First-principles data

GeCo in Pm-3m / PBE / net moment: 0.4 μB per atom
A7 antimony / PET-OMat-S (machine-learned potential) / elastic constant C44: 23.43 GPa [experiment: C44 = 39.3 GPa (single crystal, 295 K)]
CdZnO2 in R-3m / LDA / volume: 11 Å³ per atom
Hf2Au in I4/mmm, No. 139 / PBE / lowest optical phonon at the zone centre (negative if imaginary): 79.78 cm⁻¹
NbFeB in P-62m, No. 189 / PBE (remark: doubtful) / density of states within about 0.2 eV of the Fermi level: 0.693 states/eV per atom / spin polarisation near the Fermi level: 0.09 % / largest spin moment on one atom: 0.141 μB
Ag2Ta2P3Cl3 in Amm2, No. 38 / PBE / calculated band gap: 0.0 eV
ThGa2 in P6/mmm, No. 191 / r2SCAN / calculated band gap: 0.0 eV [experiment: ThGa2 (phase not stated): band gap = 0 eV (a metal, no gap)]
Gd3MnB5Si2 in Cmcm / PBE+U / largest spin moment on one atom: 6.910 μB
LuTa3O9 in P21/m, -2.25% biaxial strain in the (100) plane / r2SCAN / lattice constant a: 5.287 Å / lattice constant b: 7.254 Å / lattice constant c: 8.044 Å / density: 9.284 g/cm³ / mean distance to the nearest neighbour: 1.951 Å / shortest distance from Lu to its first shell of neighbours: 2.276 Å
MoNiP2 in P-3m1, No. 164, +1.6% biaxial strain in the (0001) plane / MACE-MPA-0 (machine-learned potential) / volume: 14 Å³ per atom
wurtzite indium arsenide in P6_3mc, No. 186 / SevenNet-0 (machine-learned potential) (remark: without LO-TO splitting) / top optical phonon: 189 cm⁻¹ [experiment: InAs (P63mc): highest zone-centre phonon = 217.2 cm⁻¹ (nanostructure, 78 K, Raman scattering)]
LiInFe4O8 in F-43m, No. 216 / PBE (remark: not the ground state; doubtful) / largest spin moment on one atom: 3.619 μB
BaMoS4 in I4_1/a, No. 88, -2% uniaxial strain along [001] / r2SCAN / lattice constant a: 6.529 Å / lattice constant c: 16.01 Å / density: 3.519 g/cm³ / mean distance to the nearest neighbour: 2.366 Å / shortest distance from Ba to its first shell of neighbours: 3.257 Å / longest distance from Ba to its first shell of neighbours: 3.279 Å
AlBN2 in R3m, No. 160 / LDA / energy of formation: -1.2 eV per atom
WNb3S7Se in P3m1, No. 156, +1% biaxial strain in the (0001) plane / PBE+D3(BJ) / energy relative to the unstrained cell: 2.454 meV/atom / mean in-plane stress, positive in tension: 2.337 GPa
InTlS2-III / B3LYP / calculated band gap: 1.4 eV [experiment: InTlS2 (C2/c): band gap = 2.2 eV (indirect)]